β-mercury(II) sulfide was studied in HSE06 with spin-orbit coupling, where its difference between the minimum direct gap and the fundamental gap (HSE06+SOC) equals 0.00 eV and its HSE06 VBM valley splitting equals 0.000 meV.
Within r2SCAN+U, ZnMnF$_{4}$ in P$\bar{4}$m2 is found to have a magnetic moment per atom of 0.00 μB/atom.
Within DFT-r2SCAN, scheelite-type lutetium orthoarsenate is found to have an E$_{f}$ of -2.57 eV/atom.
CsSbCl6 in C2/c was studied in r2SCAN+rVV10, where its E$_{f}$ equals -1.40 eV/atom.
Within a relaxation time of 10 fs in r2SCAN with spin-orbit coupling, scandium oxide chloride in Pmmn (temperature: 600, doping: 21) is found to have a maximum n-type power factor at 600 K (τ = 10 fs) of 36.0 μW/(cm K²) and a maximum p-type power factor at 600 K (τ = 10 fs) of 43.8 μW/(cm K²).
Li$_{3}$NbS$_{4}$ in I$\bar{4}$2m (gap: HSE06) was studied in the Bethe-Salpeter equation (on r2SCAN's bands), where its BSE binding energy of the lowest singlet exciton equals 1.287 eV, its splitting between the lowest singlet and the lowest bright exciton equals 249 meV, its first bright exciton's total oscillator strength equals 0.82 per nm³ and its singlet–triplet energy gap ΔE$_{ST}$ equals 263.7 meV.
LiAsSeS in Cc was studied in DFT-r2SCAN, where its computed energy band gap equals 0.89 eV.
Within DFT-r2SCAN, CuGa$_{4}$As$_{3}$S$_{2}$ in I$\bar{4}$m2 is found to have an electron effective mass m* of 0.09 m₀.
CdZnGeSe$_{4}$ in I$\bar{4}$ was studied in DD-RSH-CAM with spin-orbit coupling, where its computed energy band gap equals 2.10 eV.
Within r2SCAN+rVV10, from the optical spectrum, Lu$_{3}$Ni$_{3}$Pb$_{2}$ in Cmcm (wavelength: 633, thickness: 10) is found to have an ω$_{p}$,intra of 4.29 eV.
Within DFT-r2SCAN, potassium trifluorostannate(II) in R3c is found to have a largest squared coupling factor of the thickness-shear mode of 47.9 %.
Within DFT-r2SCAN, LaPdIn in P$\bar{6}$2m is found to have an E$_{f}$ of -0.89 eV/atom.
GeSiO$_{3}$ in R$\bar{3}$ was studied in rev-vdW-DF2, where its E$_{f}$ equals -2.19 eV/atom.
Within PET-OMAD, anharmonic (SCPH), static frequency at 300 K, on a structure that the potential relaxed and DFT didn't, MgPdO$_{3}$ in R$\bar{3}$ (temperature: 300) is found to have a static frequency of the lowest-lying zone-centre optic mode at room temperature by SCPH with a machine-learning interatomic potential of 222 cm-1.
Within DFT-r2SCAN, Sr$_{3}$Pd$_{3}$CdAs$_{4}$ in Pmmm is found to have a solar absorption efficiency of a flat surface of 57 %, a −Re(ε)/Im(ε) at a wavelength of 633 nm of 0.00, a R at 633 nm of 38 %, a daylight transmittance at a film thickness of 10 nm of 35 %, a variation of reflectance R with polarisation at 633 nm of 33 points and an imaginary part of the interband dielectric function averaged over 800–2500 nm of 10.3.
RhOsO$_{4}$ in Cmmm was studied in DFT-r2SCAN, where its magnetic moment per atom equals 0.00 μB/atom.
niobium oxide phosphate in Cc was studied in DFT-r2SCAN, where its magnetic moment per atom equals 0.00 μB/atom.
Within r2SCAN+rVV10, olivine-type Ca$_{2}$SnS$_{4}$ is found to have a volume of 26.4 Å³ per atom.
Tc$_{2}$Os$_{6}$IrC in P3m1 was studied in DFT-r2SCAN, where its E$_{f}$ equals -0.03 eV/atom.
Cd$_{2}$ZnTeO$_{6}$ in P2$_{1}$/c was studied in r2SCAN, of the electrons alone, at long wavelengths, where its refractive index equals 2.114 and its birefringence δ equals 0.012.
Within DFT-HSE06, LaMgO(BO3) in Pnma is found to have a computed minimum direct energy gap of 6.35 eV, a density ρ of 4.85 g cm⁻³ and a signed distance to the hull of all other phases (positive above) of 67 meV atom⁻¹.
Sn2(BF4)IF2 in P1 was studied in DFT-HSE06, where its computed minimum direct energy gap equals 3.98 eV.
Within DFT-r2SCAN, LuZrTc$_{4}$ in F$\bar{4}$3m is found to have a density ρ of 10.52 g cm⁻³, a signed distance to the hull of all other phases (positive above) of 29 meV atom⁻¹, an E$_{coh}$ per atom of 6.13 eV/atom and a N(E$_{F}$) of 1.14 per eV per atom.
Within DFT-r2SCAN, CaPdCu$_{2}$Be$_{2}$ in Cmmm is found to have an E$_{f}$ of -0.28 eV/atom.
Within phonons at Γ and the response to a field (PBEsol), TlHoS$_{2}$ in R$\bar{3}$m (temperature: 300, carriers: holes, doping: 19) is found to have a static dielectric constant ε$_{s}$ (AMSET input) of 23.8 and an effective PO phonon energy ħω_PO of 26 meV.
Within r2SCAN+rVV10, TaO$_{2}$(ClO$_{2}$) in P2$_{1}$ is found to have a computed energy band gap of 2.82 eV.
Within PBEsol, at 300 K with vibrations, Th$_{2}$Mo$_{2}$C$_{3}$ in C2/m is found to have an atomic volume at room temperature with phonon contributions (PBEsol) of 15.74 Å³ per atom.
Within r2SCAN+D4, Ge$_{2}$SeI$_{2}$ in R$\bar{3}$m is found to have a magnetic moment per atom of 0.00 μB/atom.
Within DFT-HSE06, PbClF in F-43m is found to have a computed energy band gap of 4.94 eV. Experiment gives PbClF (P4/nmm) a band gap of 5.2 eV (single crystal, reflection spectroscopy).
Within DFT-r2SCAN, lanthanum monoiodide in P6$_{3}$/mmc is found to have a r2SCAN phonon-limited TCR at room temperature of 0.34 % per K.
Within r2SCAN+rVV10, Ba$_{3}$La$_{9}$AsSe$_{15}$ in R3 is found to have an E$_{f}$ of -2.35 eV/atom.
KTl2 in Fd-3m was studied in r2SCAN, from the optical spectrum, where its ω$_{p}$,intra equals 5.63 eV.